Simulation summary

[DFT (PBE)] (11-20) In2CTe surface [R3m, #160], film thickness 4.0 Å: EA = 3.96 eV
[DFT (PBE)] CdHgTe2 [R3m], (11-20) surface, 7.0 Å film: ionisation energy = 5.12 eV
[HSE06@PBE] ZrO2 [P42/nmc], (100) surface, 5.4 Å film: ionisation energy = 5.87 eV
[DFT (PBEsol)] α-quartz GeO2 [P3_221, #154], Bi incorporated on the Ge sublattice (Bi_Ge), dopant: Bi, 16.7%: cell parameter a = 4.982 Å, unit-cell edge length c = 6.044 Å, mean dopant-site bond length (CN = 4) = 2.139 Å, relative change in volume per atom = 6.602 %
[DFT-LDA] Sn4Si3GeO16 [Imm2, #44], neutral missing Sn atom (v_Sn) (site 3 of 4), 24 atoms/cell (remark: doubtful: the moment doesn't fit the electron count, so bands are partly filled on this k-mesh): M_tot per cell = 3.796 Bohr magnetons, largest on-site spin moment = 0.457 Bohr magnetons
[SevenNet-l3i5 (machine-learned potential)] TiMoN2 [P-6m2, #187]: lowest zone-center optical phonon frequency (negative if imaginary) = 127.8 cm⁻¹
[DFT-LDA] In2MnFeO6 [P-6m2, #187], neutral missing O atom (v_O) (next to 3 Fe), 30-site supercell, all Δμ = 0 relative to the elemental phases (remark: doubtful: it includes the strain energy of another functional's geometry): E_f = 3.42 eV
[DFT-LDA] In2SeS [R3m], sheet, 4 layers (remark: doubtful: the run may have ended in a false, metastable or unconverged electronic or spin state): EA = 5.47 eV
[RPBE] KNaAu2 [P4/mmm], (110) surface, 10.7 Å film: surface energy per unit area = 0.26 J/m2
[DFT (PBEsol)] Sc4AlN5 [Immm, #71]: lowest zone-center optical phonon frequency (negative if imaginary) = 90.72 cm⁻¹
[revPBE+D3] tetradymite-type Sb2SeTe2, 2D form, 3-layer: ionisation energy = 4.61 eV
[PET-OMat-S (machine-learned potential)] (110) Ni3Cu2Al5 surface [P4/mmm, #123], film thickness 4.1 Å: surface energy per unit area = 1.35 J/m2
[r2SCAN meta-GGA] (11-20) Cr3TaCN3 surface [P3m1, #156], film thickness 6.9 Å (remark: doubtful): density of states N(E) averaged over approximately EF ± 0.2 eV = 0.631 states/eV per atom
[r2SCAN meta-GGA] tetragonal TlInTe2: cell parameter a = 8.658 Å, unit-cell edge length c = 7.281 Å, crystallographic density Dx = 6.990 g/cm3, average nearest-neighbor distance = 3.035 Å, closest atom–atom distance = 2.833 Å [expt.: a = 8.494 Å]
[r2SCAN meta-GGA] Ge2Bi2InGaSe8, 2D form (remark: doubtful): EA = 4.97 eV
[DFT (PBEsol)] (11-20) CuPt-ordered In2PAs surface [R3m, #160], film thickness 6.3 Å: average nearest-neighbor distance = 2.558 Å, film thickness measured between the outermost atomic centers = 4.835 Å, closest atom–atom distance = 2.514 Å
[DFT (PBE)] V3Ga [Cmmm, #65]: formation enthalpy = -0.08 eV atom⁻¹
[DFT (PBEsol)] MgZn2O3 [Imm2], (010) surface, 14.5 Å film: EA = 4.62 eV
[DFT (PBEsol)] B2 TiOs [Pm-3m], neutral Os vacancy, 32-atom cell, Os-rich: E_f = 2.71 eV
[rSCAN] (100) Ga2Al3As5 surface [I-4m2, #119], film thickness 6.1 Å (remark: doubtful: it includes the strain energy of another functional's geometry): surface energy per unit area = 0.84 J/m2
[DFT (PBEsol)] Cu, film, in (110) orientation,, approx. thickness 9 Å, Ni instead of the outermost Cu: average nearest-neighbor distance = 2.408 Å, out-of-plane distance between the outermost atoms = 7.235 Å, nearest-neighbour separation between a substitutional atom and the host film = 2.376 Å
[GLLB-SC] Bi2Te3 [R-3m, #166]: electron effective mass m* = 0.11 mₑ [expt.: electron mass 0.58 m_e (tetradymite, density-of-states)]
[MACE-MPA-0 (machine-learned potential)] CoNiPt2 [I4/mmm, #139]: formation enthalpy = -0.10 eV atom⁻¹
[DFT (PBEsol)] Ba2Mn2OSe2F2 [I4/mmm, #139]: cell parameter a = 4.225 Å, unit-cell edge length c = 19.41 Å, crystallographic density Dx = 5.719 g/cm3, average nearest-neighbor distance = 2.482 Å, closest atom–atom distance = 2.112 Å [expt.: a = 4.276, c = 19.592 Å (powder, 295 K, X-ray Rietveld refinement)]
[DFT (PBE)] (010) ZrHf3O8 surface [Cmmm, #65], film thickness 3.5 Å: average nearest-neighbor distance = 2.060 Å, film thickness measured between the outermost atomic centers = 2.579 Å, closest atom–atom distance = 2.048 Å
[DFT (PBEsol)] Ta2CuAl [Pmmm, #47]: cell parameter a = 2.810 Å, lattice constant b = 3.968 Å, unit-cell edge length c = 5.525 Å, crystallographic density Dx = 12.20 g/cm3, average nearest-neighbor distance = 2.745 Å, closest atom–atom distance = 2.728 Å
[DFT (PBEsol)] tetragonal PbTiO3 [P4mm, #99], Al incorporated on the Pb sublattice (Al_Pb), dopant: Al, 25% (remark: doubtful): unit-cell edge length c = 4.218 Å
[optB88-vdW] 2H-WS2 [P63/mmc], sheet, 4 layers: computed minimum direct energy gap = 1.761 eV [expt.: WS2 (P63/mmc): smallest direct gap 1.97 eV (roughly, as the A exciton's energy, at an unstated temperature, by spectroscopic ellipsometry, on exfoliated multilayer flakes)]
[DFT-LDA] (110) gamma-TiCu surface [P4/nmm, #129], film thickness 4.4 Å: work function = 4.43 eV
[PBE+D4] BiSbO4 [Cmmm], (010) surface, 11.2 Å film: ionisation energy = 6.09 eV
[r2SCAN meta-GGA] NiFe [Pmma], (001) surface, 12.9 Å film: average nearest-neighbor distance = 2.445 Å, film thickness measured between the outermost atomic centers = 11.18 Å, closest atom–atom distance = 2.410 Å
[GW (G0W0@PBEsol)] Y2ScAlN4 [P2/m, #10]: computed energy gap = 0.97 eV